Simulation summary

Ca₄Ir [I4₁/amd]
functional: DFT (PBEsol)
C33: 39.47 GPa
C44: 18.77 GPa
VRH Poisson's ratio: 0.248
polycrystalline longitudinal sound velocity: 3.872 km/s
aggregate shear-wave velocity VS: 2.241 km/s
Debye temperature (elastic): 232.5 K

Ti₂TaNi₂Al₅ [P4/mbm]
functional: DFT (PBEsol)
C33: 262.5 GPa
C44: 107.4 GPa
VRH Poisson's ratio: 0.270
polycrystalline longitudinal sound velocity: 6.473 km/s
aggregate shear-wave velocity VS: 3.633 km/s
Debye temperature (elastic): 493.2 K

CaNi₂Ga [P6₃/mmc]
functional: DFT (PBEsol)
C33: 92.97 GPa
C44: 17.70 GPa
VRH Poisson's ratio: 0.297
polycrystalline longitudinal sound velocity: 4.637 km/s
aggregate shear-wave velocity VS: 2.490 km/s
Debye temperature (elastic): 319.6 K

SrPd₂P₄ [I4/mmm]
functional: r2SCAN meta-GGA
C33: 152.2 GPa
C44: 30.66 GPa
VRH Poisson's ratio: 0.331
polycrystalline longitudinal sound velocity: 5.373 km/s
aggregate shear-wave velocity VS: 2.699 km/s
Debye temperature (elastic): 335.4 K

SrScAs [I4/mmm]
functional: DFT (PBEsol)
C33: 92.52 GPa
C44: 28.78 GPa
VRH Poisson's ratio: 0.246
polycrystalline longitudinal sound velocity: 4.551 km/s
aggregate shear-wave velocity VS: 2.640 km/s
Debye temperature (elastic): 297.0 K

Ca2Pt2Pd2P3 [I-4m2]
functional: DFT (PBEsol)
C33: 224.0 GPa
C44: 37.15 GPa
VRH Poisson's ratio: 0.357
polycrystalline longitudinal sound velocity: 4.789 km/s
aggregate shear-wave velocity VS: 2.256 km/s
Debye temperature (elastic): 291.2 K

Ta₄CoSi [P4/mcc]
functional: DFT (PBEsol)
C33: 411.8 GPa
C44: 133.5 GPa
VRH Poisson's ratio: 0.261
polycrystalline longitudinal sound velocity: 5.266 km/s
aggregate shear-wave velocity VS: 2.994 km/s
Debye temperature (elastic): 397.0 K
measured: Debye temperature 346 K (polycrystal, calorimetric, heat capacity at 0.6-10 K)

CdZn₇S₆Te₂ [P3m1]
functional: DFT (PBEsol)
C33: 124.8 GPa
C44: 23.04 GPa
VRH Poisson's ratio: 0.314

Zr₂TiSe₆ [P3̄1m]
functional: rVV10
C33: 43.96 GPa
C44: 11.53 GPa
VRH Poisson's ratio: 0.245

Ag2CuInSe4 [I-42m]
functional: DFT (PBEsol)
C33: 61.93 GPa
C44: 13.00 GPa
VRH Poisson's ratio: 0.413

Y5AuSe4 [I4/m]
functional: DFT (PBEsol)
C33: 199.2 GPa
C44: 26.15 GPa
VRH Poisson's ratio: 0.279
polycrystalline longitudinal sound velocity: 4.533 km/s
aggregate shear-wave velocity VS: 2.511 km/s
Debye temperature (elastic): 290.8 K

Hf₃C₂N [P3̄m1]
functional: DFT (PBEsol)
C33: 503.9 GPa
C44: 209.0 GPa
VRH Poisson's ratio: 0.192
polycrystalline longitudinal sound velocity: 6.305 km/s
aggregate shear-wave velocity VS: 3.895 km/s
Debye temperature (elastic): 558.8 K

Rh₂Co₅ [R3̄m]
functional: DFT (PBEsol)
C33: 454.0 GPa
C44: 102.3 GPa
largest local magnetic moment (spin contribution): 1.793 μ_B
VRH Poisson's ratio: 0.281
polycrystalline longitudinal sound velocity: 6.283 km/s
aggregate shear-wave velocity VS: 3.466 km/s

Pt₂PdGe₄ [R3̄m]
functional: DFT (PBEsol)
C33: 270.7 GPa
C44: 31.88 GPa
VRH Poisson's ratio: 0.394
polycrystalline longitudinal sound velocity: 4.130 km/s
aggregate shear-wave velocity VS: 1.726 km/s
Debye temperature (elastic): 224.4 K

Cu₂VS₄ [P4̄2m]
functional: DFT-LDA
C33: 31.95 GPa
C44: 1.03 GPa
VRH Poisson's ratio: 0.360

V₅Ga₂Si [I4/mcm]
functional: HSE06 hybrid DFT
C33: 304.2 GPa
C44: 75.54 GPa
VRH Poisson's ratio: 0.289

Co₂AgSn₄ [R3̄m]
functional: DFT (PBEsol)
C33: 175.3 GPa
C44: 53.76 GPa
VRH Poisson's ratio: 0.310
polycrystalline longitudinal sound velocity: 4.338 km/s
aggregate shear-wave velocity VS: 2.275 km/s
Debye temperature (elastic): 283.3 K

Ti₄ZnGeC₂ [P6̄m2]
functional: DFT (PBEsol)
C33: 267.6 GPa
C44: 81.84 GPa
VRH Poisson's ratio: 0.233
polycrystalline longitudinal sound velocity: 7.066 km/s
aggregate shear-wave velocity VS: 4.170 km/s
Debye temperature (elastic): 582.0 K

Ru₂Rh₂NiAl₅ [P4mm]
functional: DFT (PBEsol)
C33: 361.0 GPa
C44: 120.5 GPa
VRH Poisson's ratio: 0.263
polycrystalline longitudinal sound velocity: 6.813 km/s
aggregate shear-wave velocity VS: 3.861 km/s
Debye temperature (elastic): 545.3 K

Zr₂NbSi₂ [P4/mbm]
functional: DFT (PBEsol)
C33: 241.3 GPa
C44: 129.1 GPa
VRH Poisson's ratio: 0.221
polycrystalline longitudinal sound velocity: 6.992 km/s
aggregate shear-wave velocity VS: 4.184 km/s
Debye temperature (elastic): 532.6 K

Y4InSe3 [I4/mmm]
functional: HSEsol
C33: 186.6 GPa
C44: 29.03 GPa
VRH Poisson's ratio: 0.251
polycrystalline longitudinal sound velocity: 4.787 km/s
aggregate shear-wave velocity VS: 2.760 km/s
Debye temperature (elastic): 313.5 K

Ti₄ZnN₃ [P6₃/mmc]
functional: HSE06 hybrid DFT
C33: 334.2 GPa
C44: 121.0 GPa
VRH Poisson's ratio: 0.228

Mg₄PtSi₂ [R3̄m]
functional: DFT (PBEsol)
C33: 165.0 GPa
C44: 32.57 GPa
VRH Poisson's ratio: 0.273
polycrystalline longitudinal sound velocity: 5.227 km/s
aggregate shear-wave velocity VS: 2.923 km/s
Debye temperature (elastic): 356.6 K

SrAuP [P6̄m2]
functional: DFT (PBEsol)
C33: 89.13 GPa
C44: 34.26 GPa
VRH Poisson's ratio: 0.267
polycrystalline longitudinal sound velocity: 4.027 km/s
aggregate shear-wave velocity VS: 2.271 km/s
Debye temperature (elastic): 266.5 K

TaCu5 [P4/mmm]
functional: DFT (PBEsol)
C33: 189.9 GPa
C44: 113.6 GPa
VRH Poisson's ratio: 0.358
polycrystalline longitudinal sound velocity: 4.706 km/s
aggregate shear-wave velocity VS: 2.212 km/s
Debye temperature (elastic): 320.0 K

TiIrGe [P-6m2]
functional: r2SCAN meta-GGA
C33: 356.9 GPa
C44: 64.31 GPa
VRH Poisson's ratio: 0.321
polycrystalline longitudinal sound velocity: 5.278 km/s
aggregate shear-wave velocity VS: 2.710 km/s
Debye temperature (elastic): 366.7 K
measured: TiIrGe (Pnma): Debye temperature 399 K (polycrystal, calorimetric, T^3 term of low-temperature specific heat)

Hf2MnB2 [P4/mbm]
functional: r2SCAN meta-GGA
C33: 418.1 GPa
C44: 198.4 GPa
VRH Poisson's ratio: 0.192
polycrystalline longitudinal sound velocity: 6.128 km/s
aggregate shear-wave velocity VS: 3.785 km/s
Debye temperature (elastic): 538.5 K

Y2PTe [R-3m]
functional: DFT (PBEsol)
C33: 126.4 GPa
C44: 65.49 GPa
VRH Poisson's ratio: 0.241

V₂Ir₃Zn [P4/mmm]
functional: DFT (PBEsol)
C33: 342.6 GPa
C44: 146.1 GPa
VRH Poisson's ratio: 0.304
polycrystalline longitudinal sound velocity: 5.258 km/s
aggregate shear-wave velocity VS: 2.788 km/s
Debye temperature (elastic): 389.6 K

Hf₃Fe₂Cu [P4/mmm]
functional: DFT (PBEsol)
C33: 263.7 GPa
C44: 60.19 GPa
VRH Poisson's ratio: 0.325
polycrystalline longitudinal sound velocity: 4.493 km/s
aggregate shear-wave velocity VS: 2.287 km/s
Debye temperature (elastic): 306.8 K

AgCd₂AlTe₄ [I4̄2m]
functional: r2SCAN meta-GGA
C33: 55.35 GPa
C44: 21.64 GPa
VRH Poisson's ratio: 0.340
polycrystalline longitudinal sound velocity: 3.427 km/s
aggregate shear-wave velocity VS: 1.688 km/s
Debye temperature (elastic): 176.1 K

Mg₂LaSnGe [I4mm]
functional: DFT (PBEsol)
C33: 89.97 GPa
C44: 21.16 GPa
VRH Poisson's ratio: 0.303
polycrystalline longitudinal sound velocity: 4.216 km/s
aggregate shear-wave velocity VS: 2.241 km/s
Debye temperature (elastic): 258.7 K